barium silver bismuth telluride (BaAgBiTe$_3$) in No. 11
functional: DFT (LDA)
theoretical widest gap in the density of states around E$_F$: 0.577 eV
theoretical HOMO-LUMO gap: 0.577 eV

Ba3Y2MoO9 in P-3m1
functional: hybrid DFT (HSE06)
theoretical widest gap in the density of states around E$_F$: 3.174 eV
theoretical HOMO-LUMO gap: 3.174 eV

Zn3Ta2O8 in C2/c, S substituting for O (site 4 of 4), 1 in 16
functional: hybrid DFT (HSE06)
theoretical widest gap in the density of states around E$_F$: 4.131 eV
theoretical HOMO-LUMO gap: 4.131 eV
experimental value: undoped Zn3Ta2O8 (C2/c): band gap = 4.5 eV (powder, UV-Vis diffuse reflectance)

KB$_3$S$_5$ in No. 1, Ga substitutional on B (site 2 of 3), substitution level 1/12
functional: hybrid DFT (HSE06)
theoretical widest gap in the density of states around E$_F$: 3.592 eV
theoretical HOMO-LUMO gap: 3.592 eV

Ca$_3$BPO$_3$ in No. 194, Al substitutional on B, substitution level 1/6
functional: DFT (PBEsol)
theoretical widest gap in the density of states around E$_F$: 2.024 eV
theoretical HOMO-LUMO gap: 2.024 eV

β-cristobalite SiO$_2$ in No. 122
functional: HSE06+SOC
theoretical widest gap in the density of states around E$_F$: 7.613 eV
theoretical HOMO-LUMO gap: 7.613 eV
experimental value: SiO2 (amorphous): band gap = 8.9 eV (approximate)

GeSi2C3 in Cm
functional: GFN1-xTB (tight binding)
theoretical widest gap in the density of states around E$_F$: 1.171 eV
theoretical HOMO-LUMO gap: 1.171 eV

CuAl$_3$As$_2$Se$_2$ in No. 115
functional: GW (G0W0 from r2SCAN)
theoretical widest gap in the density of states around E$_F$: 1.579 eV
theoretical HOMO-LUMO gap: 1.579 eV

ordered Cd$_{0.5}$Hg$_{0.5}$S in No. 33
functional: HISS
theoretical widest gap in the density of states around E$_F$: 1.774 eV
theoretical HOMO-LUMO gap: 1.774 eV

tantalum vanadium oxide (Ta$_2$VO$_6$) in No. 136, Mn substitutional on vanadium, substitution level 1/4
functional: hybrid DFT (HSE06)
remark: not the ground state
theoretical widest gap in the density of states around E$_F$: 1.322 eV
theoretical HOMO-LUMO gap: 1.322 eV
total spin magnetic moment of the cell: 14 μ_B
highest spin moment of any atom: 4.557 μ_B

mercury zinc telluride (HgZn$_2$Te$_3$) in No. 8
functional: r2SCANh
theoretical widest gap in the density of states around E$_F$: 1.420 eV
theoretical HOMO-LUMO gap: 1.420 eV

Be$_2$PN$_3$ in No. 36, As substitutional on N (next to 3 Be and 1 P), substitution level 1/18
functional: DFT (r2SCAN)
remark: doubtful: the cell isn't fully relaxed
theoretical widest gap in the density of states around E$_F$: 3.539 eV
theoretical HOMO-LUMO gap: 3.539 eV

strontium cadmium arsenide (Sr$_2$CdAs$_2$) in No. 36
functional: DFT (r2SCAN)
theoretical widest gap in the density of states around E$_F$: 0.970 eV
theoretical HOMO-LUMO gap: 0.970 eV

yttrium scandium indium nitride (YScIn$_2$N$_4$) in No. 11, Zr substitutional on Y, substitution level 1/4
functional: hybrid DFT (HSE06)
theoretical widest gap in the density of states around E$_F$: 2.063 eV
theoretical HOMO-LUMO gap: 0.000 eV

lithium lead fluoride (Li$_2$PbF$_6$) in No. 146
functional: hybrid DFT (HSE06)
remark: doubtful
theoretical widest gap in the density of states around E$_F$: 5.505 eV

ordered AlP$_{0.625}$Sb$_{0.375}$ in No. 38, Si substitutional on P (site 1 of 4), substitution level 1/20
functional: r2SCAN+SOC
theoretical widest gap in the density of states around E$_F$: 0.923 eV
theoretical HOMO-LUMO gap: 0.000 eV

bismuth sulfide (BiS$_2$) in No. 12, Sb substitutional on Bi (site 1 of 2), substitution level 1/12
functional: r2SCANh
theoretical widest gap in the density of states around E$_F$: 1.791 eV
theoretical HOMO-LUMO gap: 1.791 eV
experimental value: BiS2 (monoclinic high-pressure phase, C2/m): band gap = 1.1 eV (powder, UV-Vis-NIR spectroscopy)

Na$_2$In$_2$GeSe$_6$ in No. 9, Al substitutional on Ge, substitution level 1/4
functional: DD-RSH-CAM
theoretical widest gap in the density of states around E$_F$: 1.602 eV
total spin magnetic moment of the cell: 1 μ_B
highest spin moment of any atom: 0.295 μ_B
experimental value: undoped Na2In2GeSe6 (Cc): optical gap = 2.47 eV (at an unstated temperature)

Ga$_{12}$Al$_2$CN$_{13}$ in No. 5
functional: r2SCAN+D3(BJ)-ATM
remark: doubtful: the moment doesn't fit the electron count, so bands are partly filled on this k-mesh
theoretical widest gap in the density of states around E$_F$: 1.902 eV
theoretical HOMO-LUMO gap: 0.000 eV

CsH2I in Pmmn, Cl substituting for I, 1 in 8
functional: WC
theoretical widest gap in the density of states around E$_F$: 4.538 eV
theoretical HOMO-LUMO gap: 4.538 eV

ZnIn$_3$AsSe$_4$ in No. 1
functional: DFT (r2SCAN)
theoretical widest gap in the density of states around E$_F$: 1.265 eV
theoretical HOMO-LUMO gap: 1.265 eV

ZB InP, B substitutional on In, substitution level 1/16
functional: DSH
theoretical widest gap in the density of states around E$_F$: 1.472 eV
theoretical HOMO-LUMO gap: 1.472 eV
experimental value: undoped InP (sphalerite, F-43m): band gap = 1.35 eV (at Γ)

manganese hafnium fluoride (MnHfF$_6$) in No. 148, Ta substitutional on Hf, substitution level 1/4
functional: MS-B86bl
theoretical widest gap in the density of states around E$_F$: 2.344 eV
theoretical HOMO-LUMO gap: 0.730 eV

ordered ZnSe$_{0.125}$Te$_{0.875}$ in No. 8, neutral Te-site vacancy (site 2 of 5), cell size N$_{atoms}$ = 32
functional: DD-RSH-CAM
theoretical widest gap in the density of states around E$_F$: 2.042 eV
theoretical HOMO-LUMO gap: 2.042 eV

lanthanum aluminum oxide (La$_3$AlO$_6$) in No. 36
functional: RS-DDH
theoretical widest gap in the density of states around E$_F$: 6.633 eV
theoretical HOMO-LUMO gap: 6.633 eV

Ag2ZnSiTe4 in I-42m, Sb substituting for Si, 1 in 5
functional: hybrid DFT (HSE06)
remark: doubtful
theoretical widest gap in the density of states around E$_F$: 0.592 eV
total spin magnetic moment of the cell: 1 μ_B

Sr$_2$GeO$_4$ in No. 40, Y substitutional on Sr (15-fold site), substitution level 1/8
functional: hybrid DFT (HSE06)
theoretical widest gap in the density of states around E$_F$: 2.752 eV
theoretical HOMO-LUMO gap: 1.525 eV
total spin magnetic moment of the cell: 1 μ_B
highest spin moment of any atom: 0.185 μ_B

SiC in No. 156, S substitutional on C (site 2 of 5), substitution level 1/20
functional: r2SCAN50
remark: doubtful: the cell, or its vacuum, may be too small for this result
theoretical widest gap in the density of states around E$_F$: 2.814 eV
theoretical HOMO-LUMO gap: 2.814 eV
experimental value: undoped SiC (4H, P63mc): band gap = 3.27 eV

sodium silver fluoride (NaAgF$_4$) in No. 140, neutral Na-site vacancy, cell size N$_{atoms}$ = 24
functional: hybrid DFT (HSE06)
theoretical widest gap in the density of states around E$_F$: 2.744 eV
theoretical HOMO-LUMO gap: 0.000 eV
total spin magnetic moment of the cell: 1 μ_B
highest spin moment of any atom: 0.122 μ_B

MgSiO$_3$ post-perovskite in No. 63
functional: DFT (PBEsol)
theoretical widest gap in the density of states around E$_F$: 4.861 eV
theoretical HOMO-LUMO gap: 4.861 eV
experimental value: MgSiO3 (enstatite, Pbca): band gap = 8.8 eV (300 K, normal-incidence specular reflectance)

calcium magnesium zinc oxide (CaMg$_6$ZnO$_8$) in No. 123
functional: DD-r2SCANH
theoretical widest gap in the density of states around E$_F$: 6.019 eV
theoretical HOMO-LUMO gap: 6.019 eV

ScAgH$_4$Cr$_2$O$_{10}$ in No. 2, neutral O-site vacancy (site 3 of 5), cell size N$_{atoms}$ = 36
functional: DFT (PBEsol)
theoretical widest gap in the density of states around E$_F$: 0.982 eV
theoretical HOMO-LUMO gap: 0.112 eV